Simulation summary

Task: estimate the DFT-r2SCAN result for cubic CaSiO3 perovskite (Pm-3m).
Answer: mean atomic volume 9.1 Å³ per atom
In the lab, CaSiO3 (P-1) shows a volume of 13.36 Å³/atom (diffraction).

Task: estimate the DFT-r2SCAN result for Lu2In (P63/mmc).
Answer: mean atomic volume 25.9 Å³ per atom

Q: What does r2SCAN+rVV10 give for KMnSb (Cmcm)?
A: The volumetric mass density is 4.21 g/cm3 and the E_coh per atom is 2.89 eV atom⁻¹.

Q: What does r2SCAN+rVV10 give for MgCr2O7 (R-3)?
A: The net spin moment is 0.00 μB per atom.